Simulation summary

Task: estimate the optB88-vdW result for Ti2CS2 (I4/mmm) (-0.5% biaxial strain in the (001) plane).
Answer: energy relative to the unstrained cell 0.802 meV/atom and mean in-plane stress, positive in tension -1.686 GPa

Q: What does DFT (LDA) give for Ge1 O4 Sn1 (Cmmm, No. 65)?
A: The volume is 10.5 Å³/atom.

Task: estimate the DFT (r2SCAN) result for cadmium mercury telluride (CdHgTe2) (P-4m2, No. 115).
Answer: bulk modulus 40 GPa

Q: What does HSE06@PBE give for a freestanding sheet of bismuth selenide (Bi2Se3)?
A: The calculated smallest direct gap is 1.742 eV.

Q: What does DFT (r2SCAN) give for As1 Ga6 P5 (Cm, No. 8)?
A: The lattice constant a is 16.90 Å, the lattice constant b is 3.880 Å, the lattice constant c is 7.761 Å, the density is 4.345 g/cm³, the mean distance to the nearest neighbour is 2.365 Å and the β of the conventional cell is 103.3 °.

Q: What does DFT-PBE give for vanadium bismuth phosphide (VBi6P4) (P63mc, No. 186)?
A: The formation energy is 0.16 eV/atom.

Q: What does DFT-PBEsol give for TaW (Cmmm)?
A: The volume is 16.5 Å³/atom.

Q: What does DFT (r2SCAN) give for strontium copper arsenide (SrCu4As2) (R-3m, No. 166) (-3% biaxial strain parallel to (0001), zero out-of-plane strain)?
A: The calculated band gap is 0.00 eV.

Q: What does MACE-MPA-0 (machine-learned potential) give for calcium magnesium niobium phosphide (CaMgNb2P4) (P4/mmm, No. 123)?
A: The lowest optical phonon at the zone centre (negative if imaginary) is -86.21 cm⁻¹.

Task: estimate the DFT (LDA) result for HfPtSSe3 (P3m1).
Answer: density of states within about 0.2 eV of the Fermi level 0.117 states/eV per atom

Task: estimate the DFT-PBEsol result for tungsten ruthenium oxide (WRuO4) (Cmmm, No. 65) (under biaxial strain of +2% in the (010) plane).
Answer: volume 11.0 Å³/atom

Task: estimate the DFT-PBE result for Br1 Cs1 F2 Tl1 (Imm2, No. 44) (remark: without LO-TO splitting).
Answer: highest zone-center phonon frequency 334 cm-1

Task: estimate the HSE06@PBE result for sodium arsenide (Na3As) (Fm-3m, No. 225) (-1.5% uniaxial strain parallel to [110]).
Answer: calculated smallest direct gap 0.858 eV

Q: What does EAM (force field) give for intermetallic Fe9Pt2Pd (P4/mmm, No. 123) (under biaxial strain of +3% in the (100) plane)?
A: The volume is 12.0 Å³/atom.

Q: What does PBE+D3(BJ) give for H1 S2 Sc1 (Cmc21, No. 36) (+1.5% biaxial strain parallel to (010), zero out-of-plane strain)?
A: The mean distance to the nearest neighbour is 1.965 Å, the shortest distance from S to its first shell of neighbours is 1.365 Å and the longest distance from S to its first shell of neighbours is 2.610 Å.

Experiment gives SrHfO3 (Pnma) a band gap of 6.1 eV (film, spectroscopic ellipsometry).
Task: estimate the DFT-PBEsol result for cubic SrHfO3 (Pm-3m, No. 221).
Answer: calculated smallest direct gap 3.899 eV

Q: What does PBE+D3(BJ) give for P (Cmce, No. 64)?
A: The longest distance from P to its first shell of neighbours is 2.253 Å.

Measurements on LuFe2 (Fd-3m) find a saturation moment per atom of 0.99 μB (4.2 K, saturation magnetization).
Task: estimate the DFT-PBEsol result for intermetallic LuFe2 (Fd-3m, No. 227).
Answer: net magnetic moment 0.94 μB/atom

Q: What does DFT (r2SCAN) give for K2Ti2MnO7 (P21212)?
A: The largest spin moment on one atom is 2.730 μB.

Task: estimate the MACE-MPA-0 (machine-learned potential) result for S1 Se2 Zn3 (I-4m2, No. 119) (-1% uniaxial strain parallel to [001]) (remark: without LO-TO splitting).
Answer: highest zone-center phonon frequency 276 cm-1

Q: What does TPSS give for F1 Ni1 P1 Sn1 (P4/mmm, No. 123)?
A: The net magnetic moment is 0.20 μB/atom.

Task: estimate the HSE06@PBE result for strontium magnesium fluoride (SrMgF4) (Cmc21, No. 36).
Answer: calculated band gap 8.83 eV

Task: estimate the SevenNet-l3i5+D3(BJ) (machine-learned potential) result for S1 Se1 W1 (P-6m2, No. 187).
Answer: volume 18.5 Å³/atom

Task: estimate the DFT (r2SCAN) result for hafnium nickel germanide (Hf4Ni7Ge6) (Im-3m, No. 229) (+1.6% uniaxial strain parallel to [001]).
Answer: density of states within about 0.4 eV of the Fermi level 0.721 states/eV per atom, energy relative to the unstrained cell 1.675 meV/atom and uniaxial stress, positive in tension 2.510 GPa